Calculated properties

When monoclinic Na2ZrNbSi2O8(PO4) [Cc] is calculated with DFT-r2SCAN, the volume per atom is 13.6 Å3/atom.

When monoclinic Gd2CoSi2 [C2/m] is calculated with DFT-r2SCAN, the volume per atom is 19.3 Å3/atom. As measured, it has a volume of 19.35 Å³/atom (diffraction).

We ran r²SCAN+rVV10 on monoclinic YCuTe2 [C2/m] and found that its volume per atom is 27.3 Å3/atom.

We ran DFT-HSE06 on tetragonal SmCuAsO [P4/nmm] and found that its volume per atom is 17.0 Å3/atom.

When hexagonal Zr6CoBi2 [P-62m] is calculated with DFT-r2SCAN, the volume per atom is 22.1 Å3/atom.

We ran DFT-r2SCAN on tetragonal Li2BeGeO4 [I-4] and found that its volume per atom is 9.3 Å3/atom.

When orthorhombic Ba24Mn7O36(AsO4) [Imm2] is calculated with r²SCAN+U, the volume per atom is 17.5 Å3/atom.

When wolframite indium tantalate is calculated with DFT-HSE06, the volume per atom is 12.1 Å3/atom. Measurements on it find a volume of 11.98 Å³/atom (diffraction).

We ran r²SCAN+rVV10 on chalcopyrite silver indium telluride (spin polarization neglected) and found that its volume per atom is 33.4 Å3/atom. In the lab, AgInTe2 (I-42d) shows a volume of 33.02 Å³/atom (diffraction).

We ran DFT-r2SCAN on tetragonal AgPN2 [I-42d] and found that its volume per atom is 11.0 Å3/atom.

When tetragonal Nb5Pd4P4 [I4/m] is calculated with DFT-r2SCAN, the volume per atom is 15.0 Å3/atom. Experiment gives it a volume of 14.86 Å³/atom (295 K, diffraction).

When cubic Bi12NiO20 [I23] is calculated with DFT-r2SCAN, the volume per atom is 16.0 Å3/atom.

We ran r²SCAN+rVV10 on triclinic La3Si2O [P-1] and found that its volume per atom is 25.2 Å3/atom.

We ran DFT-r2SCAN on tetragonal Sc2FeAl8 [P4/mmm] and found that its volume per atom is 16.5 Å3/atom.

We ran DFT-r2SCAN on orthorhombic PdZnIn [Cmcm] and found that its volume per atom is 17.3 Å3/atom.

We ran DFT-HSE06 on tetragonal Ca2YW2O8(AsO4) [I4_1/a] and found that its volume per atom is 12.5 Å3/atom. In experiments on Ca2YW2O8(AsO4) (I41/a), the volume is 12.41 Å³/atom (293 K, diffraction).

When monoclinic Sb3AsTe6 [P2_1/m] is calculated with r²SCANh, the volume per atom is 35.2 Å3/atom.

We ran DFT-r2SCAN on Lu3Ni6Si2 [Im-3m] and found that its volume per atom is 14.4 Å3/atom.

We ran r²SCAN+D4 on rhombohedral Ga2ZrI6 [R-3] and found that its volume per atom is 38.6 Å3/atom.

When triclinic AuIn24As7Se24 [P1] is calculated with r²SCAN+rVV10, the volume per atom is 29.2 Å3/atom.

We ran r²SCAN+rVV10 on tetragonal Ta4BeAl [I422] and found that its volume per atom is 15.8 Å3/atom.

When monoclinic Mg2MnNb2O8 [C2/c] is calculated with r²SCAN+U, the volume per atom is 11.4 Å3/atom.

When rhombohedral MnRh4Ge2 [R-3m] is calculated with DFT-r2SCAN, the volume per atom is 14.5 Å3/atom.

When cubic Ho3Co4Ga4 [I-43m] is calculated with revTPSS, the volume per atom is 16.7 Å3/atom.

We ran revTPSS on orthorhombic La2Pt3Si [Pmc2_1] and found that its volume per atom is 20.6 Å3/atom.

When hexagonal Mg3Pt [P6_3cm] is calculated with DFT-r2SCAN, the volume per atom is 18.8 Å3/atom. Experiment gives Mg3Pt (P63/mmc) a volume of 18.87 Å³/atom (diffraction).

When tetragonal V2Ru3In [P4/mmm] is calculated with DFT-r2SCAN, the volume per atom is 14.5 Å3/atom.

When ZrAu2 [I4/mmm] is calculated with DFT-r2SCAN, the volume per atom is 18.8 Å3/atom.

When InMo4O6 [P4/mbm] is calculated with DFT-r2SCAN, the volume per atom is 12.2 Å3/atom.

We ran DFT-r2SCAN on monoclinic Ca7Zr4NbO16 [Cm] and found that its volume per atom is 13.1 Å3/atom.

When rhombohedral PtSnSi [R-3m] is calculated with DFT-r2SCAN, the volume per atom is 19.8 Å3/atom.

We ran DFT-PBEsol on Sr2Rh3Zn [R-3m] and found that its volume per atom is 18.6 Å3/atom.